Task: estimate the r2SCAN meta-GGA result for rhombohedral HfZr2NbZn8 (No. 160).
Answer: elastic constant (C11) 230 GPa, elastic constant (C12) 72.2 GPa, elastic constant (C13) 70.6 GPa, elastic constant (C33) 234 GPa, elastic constant (C44) 76.9 GPa and elastic constant (C14) -0.7 GPa

Task: estimate the r2SCAN meta-GGA result for Zr3S4 (Cmmm).
Answer: mean Bader charge (Zr) 1.85 e and mean Bader charge (S) -1.39 e

Task: estimate the r2SCAN meta-GGA result for cubic TiTaFeRu (No. 216).
Answer: states at the Fermi level per eV per atom of its element (Ti 3d) 0.50, states at the Fermi level per eV per atom of its element (Ta 5d) 0.40, states at the Fermi level per eV per atom of its element (Fe 3d) 0.39 and states at the Fermi level per eV per atom of its element (Ru 4d) 0.18

Task: estimate the r2SCAN meta-GGA result for tetragonal Mn2Fe4GeSi (No. 115).
Answer: volume 12.0 Å³/atom

Q: What does r2SCAN meta-GGA give for SmRhZn (Pnma)?
A: The mean Bader basin volume (Sm) is 18.4 Å³, the mean Bader basin volume (Rh) is 23.5 Å³ and the mean Bader basin volume (Zn) is 16.0 Å³.

Task: estimate the r2SCAN meta-GGA result for rhombohedral Mn2Pd3CuIn2 (No. 160).
Answer: electrons per atom (filled shells, Mn 3d) 5.4, band centre from the Fermi level (filled shells, Mn 3d) -3.40 eV, electrons per atom (filled shells, Pd 4d) 9.4, band centre from the Fermi level (filled shells, Pd 4d) -3.37 eV, electrons per atom (filled shells, Cu 3d) 9.8 and band centre from the Fermi level (filled shells, Cu 3d) -3.20 eV

Q: What does r2SCAN meta-GGA give for monoclinic Dy2Co3Si5 (No. 15)?
A: The shear modulus is 95.8 GPa, the Young's modulus is 237 GPa, the Poisson ratio is 0.24, the density is 7.33 g/cm³, the hydrostatic bulk modulus is 150 GPa and the universal anisotropy index is 0.13.

Task: estimate the r2SCAN+U result for Eu2FeSbO6 (C2/m).
Answer: site moments (Eu) 6.39 μB and site moments (Fe) -3.50 μB

Task: estimate the r2SCAN meta-GGA result for orthorhombic Na2NiS2 (No. 36).
Answer: electron density of states mass 3.4 m_e, effective density of conduction states at 300 K 1.5e+20 per cm³, distance to the next conduction band 0.11 eV, hole mass 3.2 m_e, hole density of states mass 4.6 m_e and effective density of valence states at 300 K 2.5e+20 per cm³

Task: estimate the r2SCAN+rVV10 result for monoclinic Sr2AuSb2 (No. 12).
Answer: resistivity times mean free path along worst axis 589 ×10⁻¹⁶ Ω m²

Task: estimate the r2SCAN meta-GGA result for Zr5Ga2Sb2 (Cmce).
Answer: field gradient Vzz (Ga) 3.55 ×10²¹ V/m², field gradient's asymmetry (Ga) 0.03, quadrupole coupling size (Ga) 14.7 MHz, highest NQR line (Ga) 7.33 MHz, field gradient Vzz (Sb) 6.60 ×10²¹ V/m² and field gradient's asymmetry (Sb) 0.68

Q: What does r2SCAN meta-GGA give for Cu5O2(SeO3)2Cl2 (P21/c)?
A: The volume is 14.3 Å³/atom.
In the lab, it shows a volume of 13.49 Å³/atom (diffraction).

Q: What does r2SCAN+rVV10 give for tetragonal ZrTe4 (No. 124)?
A: The mean Bader charge (Zr) is 1.67 e and the mean Bader charge (Te) is -0.42 e.

Q: What does r2SCAN meta-GGA give for orthorhombic LaPO (No. 63)?
A: The bulk modulus is 80 GPa.

Q: What does HSE06 hybrid DFT give for tetragonal LiMnF4 (No. 109)?
A: The computed least direct gap is 4.01 eV.

Q: What does r2SCAN+rVV10 give for triclinic C8H24F6N7NiP (No. 2)?
A: The mean Bader basin volume (Ni) is 9.3 Å³, the mean Bader basin volume (C) is 8.0 Å³, the mean Bader basin volume (P) is 2.1 Å³, the mean Bader basin volume (N) is 11.2 Å³, the mean Bader basin volume (H) is 5.8 Å³ and the mean Bader basin volume (F) is 14.4 Å³.